Compound	Space group	System	Functional	Remark	Maximum zone-center phonon frequency (no LO-TO splitting) [cm-1]	observed
Cu2Ga3	P-3m1	+2.25% uniaxial strain along [0001]	r²SCAN	without LO-TO splitting	210	-
orthorhombic CaAgZnAl2	Imm2	-	GGA-PBEsol	without LO-TO splitting	332	-
Au2Ge2BiSb	Pm	-	HSE	doubtful: it relaxed to a cell whose proportions differ from the given one's by over 8%; without LO-TO splitting	155	-
tetragonal MoV2N	P4/nmm	-	GGA-PBEsol	without LO-TO splitting	551	-
cubic double perovskite Ba2ZnWO6	-	-	GGA-PBEsol	without LO-TO splitting	808	highest zone-centre phonon 822 cm⁻¹ (powder, Raman)
cubic Cu3AsS4	P-43m	(001) in-plane biaxial strain of +2.4%, no out-of-plane cell relaxation	GGA-PBEsol	without LO-TO splitting	307	-
HfCrSi2C4	P3m1	-	r²SCAN	without LO-TO splitting	798	-
trigonal SnSiC	P-3m1	+1.5% axial strain in the [1-100] direction	GGA-PBEsol	without LO-TO splitting	829	-
orthorhombic Pt3Zn2Al	Cmmm	-	r²SCAN	without LO-TO splitting	337	-
orthorhombic InAl4SbAs4	Imm2	-	GGA-PBEsol	without LO-TO splitting	364	-
trigonal Cd2OS	P3m1	1 GPa	GGA-PBEsol	without LO-TO splitting	418	-
tetragonal Cu4O3	I41/amd	-	GGA-PBEsol	doubtful; without LO-TO splitting	653	Cu4O3 (I41/amd): highest zone-centre phonon 651 cm⁻¹ (film, micro-Raman)
hexagonal CsAlSi	P63/mmc	-	DFT-LDA	without LO-TO splitting	441	-
monoclinic Sr2IrCd	Cm	(001)-plane biaxial strain: +0.75%	r²SCAN	without LO-TO splitting	172	-
Sr4ZnIn	P4/mmm	-2.4% uniaxial strain along [001]	GGA-PBEsol	without LO-TO splitting	118	-
tetragonal Tl2At3	I41/amd	-	DFT-LDA	without LO-TO splitting	114	-
tetragonal Ag2CuRu	I-4m2	-	PET-OMat-S (machine-learned potential)	without LO-TO splitting	204	-
LaPtGe2Sn	I4mm	-	GGA-PBEsol	without LO-TO splitting	230	-
VCr3B2	Fmm2	+1.6% uniaxial strain along [001]	HISS	without LO-TO splitting	734	-
rock-salt PbSe	Fm-3m	-3.6% uniaxial strain along [111]	PET-OMAD-S (machine-learned potential)	without LO-TO splitting	63	unstrained PbSe (Fm-3m): zone-centre TO phonon 5.4 meV (far-infrared reflection)
monoclinic AgAsCO	P21/m	-	r²SCAN+D3(BJ)	without LO-TO splitting	1954	-
Ca2SSe	R3m	-	GGA-PBEsol	without LO-TO splitting	278	-
orthorhombic SbF3	Ama2	-	rVV10	without LO-TO splitting	520	-
tetragonal PdCu2Ga	P4/mmm	-	GGA-PBEsol	doubtful: differences from other cells or methods may come from unequal k-meshes, smearings or other settings; without LO-TO splitting	236	-
monoclinic MgOCl	C2/m	-	rVV10	without LO-TO splitting	876	-
rhombohedral Ba2GaAl	R3m	(0001)-plane biaxial strain: +3%	GGA-PBEsol	without LO-TO splitting	273	-
tetragonal In4GaP5	I-4	-4.5% strain along the [100] axis, no transverse cell relaxation	GGA-PBEsol	without LO-TO splitting	376	-
monoclinic Be2Ge2BiSb3	C2	-	MACE-MPA-0 (machine-learned potential)	without LO-TO splitting	450	-
Mn2As	P4/nmm	-	GGA-PBEsol	without LO-TO splitting	332	-
monoclinic HfNb5	C2/m	-	PET-MAD-S 1.6 (machine-learned potential)	without LO-TO splitting	182	-
InSb	I4/m	-	MACE-MPA-0 (machine-learned potential)	without LO-TO splitting	102	InSb (zinc blende, F-43m): highest zone-centre phonon 180 cm⁻¹ (Raman spectroscopy)
orthorhombic Al3P2As	Imm2	2 GPa	GGA-PBEsol	without LO-TO splitting	445	-